FeZnSSe (Cm, no. 8) | DFT (PBE) | net magnetization 0.00 μB per atom
NaVO2 (C2/m, no. 12), +1.6% isotropic strain within the (100) plane | r²SCAN+rVV10 | volume per atom 10.4 A^3/atom
alpha-tin | DFT-LDA (remark: doubtful) | electronic density of states near the Fermi level (within about 0.2 eV) 0.102 states/eV per atom
TaW (P2/m, no. 10), +1% [100] uniaxial strain, lateral dimensions fixed | DFT (PBEsol) | calculated energy gap 0.00 eV
Ga7AlP2As6 (R3, no. 146), +2.4% isotropic strain within the (0001) plane | GFN1-xTB (tight binding) | volume per atom 22.1 A^3/atom
TaW3S8 (Cm, no. 8) | PBE+D3(BJ) | minimum distance from Ta to its nearest neighbors 2.437 Å | longest Ta bond length in the first coordination shell 2.466 Å
zirconium germanate (ZrGeO4) (Cmmm, no. 65), +2% [100] uniaxial strain | PET-OMAD-S (machine-learned potential) | volume per atom 11.2 A^3/atom; vs experiment: unstrained ZrGeO4 (I41/a): volume 10.41 Å³/atom (diffraction)
ordered Ge0.25Si0.75 (P3m1, no. 156), +3% isotropic strain within the (0001) plane | DFT (PBE) | lowest optical-branch frequency at the BZ center (negative for an imaginary mode) 85.18 cm-1
MoTiCN (Pm, no. 6) | LAK (remark: doubtful: it includes the strain energy of another functional's geometry) | formation energy per atom -0.79 eV per atom
BaNbMnBi2 (I-4m2) | SevenNet-0 (machine-learned potential) | C44 13.52 GPa
SiGeS2Se2, 2D slab | revPBE | E_vac − E_CBM 5.73 eV
wurtzite indium(III) phosphide, -1% [0001] uniaxial strain | r2SCAN meta-GGA (remark: doubtful) | static ε_r 12.1; vs experiment: unstrained InP (cubic, F-43m): static permittivity 12.5 (298 K)
NiCoB2 (P2_1/m, no. 11) | DFT (PBEsol) | crystal density 7.474 g cm⁻³ | mean nearest-neighbour distance 1.942 Å | unit-cell parameter a 3.884 Å | lattice constant b 2.967 Å | c-axis lattice parameter 5.370 Å | β angle of the conventional unit cell 90.73 °
Si2CO2 (I-4m2, no. 119) | PBE+D3(BJ) | crystal density 3.097 g cm⁻³ | mean nearest-neighbour distance 1.718 Å | unit-cell parameter a 2.944 Å | c-axis lattice parameter 12.39 Å | average distance from the Si site to its 4 nearest neighbors 1.762 Å
layered lithium nickelate, +1.2% isotropic strain within the (0001) plane | DFT (PBEsol) | net magnetization 0.25 μB per atom
AgGaAl (R-3m, no. 166) | PET-OMat-S (machine-learned potential) | lowest optical-branch frequency at the BZ center (negative for an imaginary mode) 31.46 cm-1
CdZnO2 (Pmc21), +1% uniaxial strain along [001] | mBJ | calculated smallest valence-to-conduction band gap at the same k-point 1.779 eV
Ti3TaSi8 (Cm), +2.4% uniaxial strain along [010] | DFT (PBEsol) | electronic density of states near the Fermi level (within about 0.4 eV) 0.336 states/eV per atom | energy relative to the unstrained structure 6.605 meV/atom | uniaxial stress (+ tensile, − compressive) 6.159 GPa
rhombohedral germanium monotelluride, +1.6% isotropic strain within the (11-20) plane | r2SCAN meta-GGA | conduction-band effective mass 0.23 mₑ
LaRh3Si2 (P6/mmm, no. 191) | r2SCAN meta-GGA (remark: without LO-TO splitting) | ω_max(Γ) 394 cm-1
GaAl3As3P (R3m, no. 160) | DFT (PBEsol) | volume per atom 22.2 A^3/atom
Ba2TiRuO6 (P4/mmm), +1.5% biaxial strain in the (100) plane, other dimensions held | DFT (PBE) (remark: doubtful) | net magnetization 0.07 μB per atom
TaWCSi (C2/m, no. 12), -1.2% isotropic strain within the (001) plane | MACE-MPA-0 (machine-learned potential) | volume per atom 12.8 A^3/atom
GeSi2O6 (C2, no. 5) | SCAN | calculated smallest valence-to-conduction band gap at the same k-point 5.385 eV